Band gap: theory against experiment

### HgI (I4/mmm)
| source | value | notes |
|---|---|---|
| GW (G0W0 from r²SCAN) | 2.99 eV | calculated |
| DFT-r2SCAN | 2.03 eV | calculated |
| r²SCAN+rVV10 | 1.67 eV | calculated |
| optB88-vdW | 1.43 eV | calculated |
| BEEF-vdW | 1.67 eV | calculated |
| GW (G0W0 from HSE06) | 2.05 eV | calculated |
| MGGAC | 2.50 eV | calculated |
| mBJ | 2.25 eV | calculated |
| experiment | 2.37 eV | at 300 K, by optical absorption, on a single crystal |

### MnBi (P63/mmc)
| source | value | notes |
|---|---|---|
| rVV10 | 0.00 eV | calculated |
| DFT-PBEsol | 0.00 eV | calculated |
| DFT (LDA) | 0.00 eV | calculated |
| LDA (VWN) | 0.00 eV | calculated |
| DFT-r2SCAN | 0.00 eV | calculated |
| DFT-PBE | 0.00 eV | calculated |
| AM05 | 0.00 eV | calculated |
| WC | 0.00 eV | calculated |
| experiment | 0 eV | low-temperature phase, NiAs type, metallic, no gap |

### NH4(C2HO4)(C2H2O4)·2H2O (P-1)
| source | value | notes |
|---|---|---|
| DFT-HSE06 | 4.98 eV | calculated |
| rev-vdW-DF2 | 3.18 eV | calculated |
| HSE06+D3(BJ) | 4.86 eV | calculated |
| DSH | 7.88 eV | calculated |
| optB86b-vdW | 3.15 eV | calculated |
| rVV10 | 3.14 eV | calculated |
| r²SCAN+rVV10 | 3.66 eV | calculated |
| r²SCAN+D3(BJ) | 3.54 eV | calculated |
| experiment | 4.01 eV | optical gap |

### KCuZrS3 (Cmcm)
| source | value | notes |
|---|---|---|
| DFT-r2SCAN | 0.85 eV | calculated |
| DFT (LDA) | 0.50 eV | calculated |
| DFT-PBEsol | 0.58 eV | calculated |
| an optimally tuned hybrid with spin-orbit coupling | 1.81 eV | calculated |
| DFT-PBE | 0.63 eV | calculated |
| HSEsol | 1.45 eV | calculated |
| DFT-HSE06 | 1.49 eV | calculated |
| WC | 0.59 eV | calculated |
| experiment | 1.4 eV | powder, diffuse reflectance |

### Al4C3 (R-3m)
| source | value | notes |
|---|---|---|
| PBE+D3(BJ) | 0.93 eV | calculated |
| DFT (LDA) | 0.80 eV | calculated |
| experiment | 3.0 eV | approximate value |
| experiment | 2.0 eV | approximate value |

### V2O(PO4) (C2/c)
| source | value | notes |
|---|---|---|
| PBE0 | 1.93 eV | calculated |
| experiment | 0.48 eV | thermal activation of resistivity |

### alpha-CsSb (P212121)
| source | value | notes |
|---|---|---|
| DFT-PBE | 0.56 eV | calculated |
| rev-vdW-DF2 | 0.52 eV | calculated |
| DFT-HSE06 | 1.09 eV | calculated |
| DFT-PBEsol | 0.55 eV | calculated |
| revTPSS | 0.70 eV | calculated |
| DFT-r2SCAN | 0.81 eV | calculated |
| DFT (LDA) | 0.56 eV | calculated |
| experiment | 0.8 eV | - |

### huanzalaite (MgWO4)
| source | value | notes |
|---|---|---|
| GW (G0W0 from r²SCAN) | 5.36 eV | calculated |
| GW (G0W0 from HSE06) | 5.73 eV | calculated |
| DFT-r2SCAN | 3.80 eV | calculated |
| PBE0 | 5.72 eV | calculated |
| DFT (LDA) | 3.27 eV | calculated |
| DFT-HSE06 | 4.87 eV | calculated |
| DFT-PBE | 3.32 eV | calculated |
| mBJ | 4.38 eV | calculated |
| experiment | 4.06 eV | wolframite, direct, optical absorption |
| experiment | 4.17 eV | optical gap, at an unstated temperature, by ultraviolet–visible spectroscopy, on a sample made by solid-state reaction |
| experiment | 4.95 eV | 77 K, excitation threshold of thermally stimulated luminescence |